{"formula": "TaMnCoAl", "sg": "F-43m", "case": "under biaxial strain of +2.4% in the (110) plane", "xc": "rSCAN", "calculated bandgap energy [eV]": 0.2}
{"formula": "Rh₄Ni₃PtGe₄", "sg": "P-43m", "case": "pressure: 12 GPa", "xc": "PBEsol", "calculated bandgap energy [eV]": 0.0}
{"formula": "WS₂", "sg": "P-6m2", "case": "(0001) plane strained biaxially by +1.5%, remaining dimensions unchanged", "xc": "LC-ωPBE", "calculated bandgap energy [eV]": 5.4, "observed": "WS2 (P-6m2): band gap = 2.38 eV (film, 1 layer, 300 K, scanning tunnelling spectroscopy)"}
{"formula": "Mg₂PbZnS₄", "sg": "P3m1", "xc": "DD-r2SCANH", "calculated bandgap energy [eV]": 2.5}
{"formula": "karrooite (MgTi2O5)", "sg": "Cmcm", "case": "+0.8% biaxial strain in the (010) plane", "xc": "PBEsol", "calculated bandgap energy [eV]": 2.8, "observed": "unstrained MgTi2O5 (Cmcm): band gap = 3.6 eV (298 K)"}
{"formula": "ScInPbCl₆", "sg": "P312", "case": "+1.5% uniaxial strain parallel to [0001]", "xc": "HSE06", "calculated bandgap energy [eV]": 4.4}
{"formula": "L12 TiAl3", "sg": "Pm-3m", "case": "+1.5% biaxial strain in the (001) plane, other dimensions held", "xc": "HSE06", "calculated bandgap energy [eV]": 0.0, "observed": "unstrained TiAl3 (phase not stated): band gap = 0 eV (metallic, no gap)"}
{"formula": "Ti₄PbSiC₂", "sg": "P-6m2", "xc": "HSE12s", "calculated bandgap energy [eV]": 0.0}
{"formula": "In₅AlP₃Sb₃", "sg": "Amm2", "case": "+0.8% uniaxial strain parallel to [010]", "xc": "HSE06", "calculated bandgap energy [eV]": 0.0}
{"formula": "CaSiF6", "sg": "R-3", "case": "+2% uniaxial strain along [0001]", "xc": "GLLB-SC", "calculated bandgap energy [eV]": 13.9}
{"formula": "Ca₆MoWO₁₂", "sg": "R-3", "case": "+1% uniaxial strain parallel to [11-20]", "xc": "r2SCAN0", "calculated bandgap energy [eV]": 5.2}
{"formula": "Pd₇AgCuSn₃", "sg": "Imm2", "xc": "HSE06", "calculated bandgap energy [eV]": 0.0}
{"formula": "wurtzite CdSe", "sg": "P63mc", "case": "+4.5% shear strain between [0001] and [11-20]", "xc": "PBEsol", "calculated bandgap energy [eV]": 0.5, "observed": "unstrained CdSe (P63mc): band gap = 1.75 eV (298 K)"}
{"formula": "Rb₂MoF₆", "sg": "P-3m1", "xc": "HSE06", "remark": "doubtful: the cells may be in different spin or electronic states, so their differences needn't come from the stated change", "calculated bandgap energy [eV]": 1.9}
{"formula": "Ti2Zr2O", "sg": "P4/mmm", "case": "+0.8% biaxial strain in the (110) plane", "xc": "WC", "calculated bandgap energy [eV]": 0.0}
{"formula": "Cs2CuAuCl2Br4", "sg": "I4/mmm", "xc": "PBE0", "calculated bandgap energy [eV]": 1.9}